PtZrS3Se in Cm, monoclinic was studied in rVV10, where its V/N equals 22.3 Å³ per atom.

Within r²SCAN, intermetallic Pt2Pd2CoNi3 in C2/m, monoclinic is found to have a V/N of 13.1 Å³ per atom.

Within AM05, AlN (aluminum nitride) in Fm-3m, cubic is found to have a V/N of 8.3 Å³ per atom. In the lab, AlN (P63mc) shows a volume of 10.43 Å³/atom (diffraction).

Within GGA-PBEsol, NbHfSrBaO6 in F-43m, cubic is found to have a V/N of 13.7 Å³ per atom.

Within SCAN+rVV10, MgZn2O3 (magnesium zinc oxide) in P3m1, trigonal (pressure: 20 GPa) is found to have a V/N of 10.5 Å³ per atom.

Within r2SCAN+rVV10, SrN6 (strontium nitride) in Fddd, orthorhombic (pressure: 5 GPa) is found to have a V/N of 13.2 Å³ per atom.

Within GGA-PBEsol, intermetallic PrIrPt in Imma, orthorhombic (uniaxial [100] strain of -3%) (remark: doubtful) is found to have a V/N of 17.9 Å³ per atom.

PbSiGe6 in I-4, tetragonal was studied in GFN1-xTB (tight binding), where its V/N equals 25.7 Å³ per atom.